Hf4Zr2GaBi2 in Amm2, no. 38; MACE-MPA-0 (machine-learned potential); volume: 22.2 Å³ per atom
YSO in P1, no. 1; BLYP; hole mass (harmonic mean over directions): 2.173 m_e; highest zone-centre vibration of the computed cell: 626.2 cm⁻¹; energy relative to the Cm order with 82% unlike pairs: -132.9 meV/atom
C2H2N6O4 in P2_1/c, no. 14, at 3 gigapascals; HSE06+D3(BJ); computed smallest direct gap: 4.762 eV
CoCu in P-3m1, no. 164, at 10 gigapascals; DFT (r2SCAN); net magnetic moment: 0.88 μB per atom
C5FeSe5 in C2/c; rVV10; volume: 24.3 Å³ per atom
Fe5CoNi in R3m, no. 160, biaxially strained by +4.5% in the (10-10) plane; DFT (PBEsol) (remark: doubtful: the cells may be in different spin or electronic states, so their differences needn't come from the stated change); volume: 10.7 Å³ per atom
Sn2TiO4 in P4_2/mbc, no. 135, ε_[110] = +1.5%, uniaxial; DD-RSH-CAM; computed band gap: 2.34 eV [experimental value: Sn2TiO4 (P42/mbc): optical gap = 1.5 eV (roughly, the onset of the photovoltage, at an unstated temperature, by surface photovoltage spectroscopy, on a powder)]
Fr4Mg2Se3O in Cm, no. 8; MS2 (remark: doubtful: it includes the strain energy of another functional's geometry); formation energy: -1.39 eV per atom
KBaP in F-43m, no. 216, biaxially strained by +2.4% in the (110) plane, cell otherwise fixed; hybrid DFT (HSE06); mean electron effective mass: 0.26 electron masses
Zn2In2GaGe in P1, no. 1, biaxially strained by +0.8% in the (001) plane; hybrid DFT (HSE06) (remark: doubtful: this method may have relaxed the cell to another structure than the given one); density of states within about 0.2 eV of the Fermi level: 0.312 states/eV per atom; energy relative to the unstrained cell: 0.764 meV/atom; mean in-plane stress, positive in tension: 0.705 GPa
CdZnGe2As4 in I-4, no. 82, uniaxial strain ∥ [001]: +1.6%, transverse dimensions constant; hybrid DFT (HSE06); computed smallest direct gap: 0.650 eV; energy relative to the unstrained cell: 1.816 meV/atom; uniaxial stress, positive in tension: 1.505 GPa
Na2CuSnCl6 in R3, no. 146, at 1 gigapascals; DFT (PBEsol); density of states within about 0.2 eV of the Fermi level: 0.186 states/eV per atom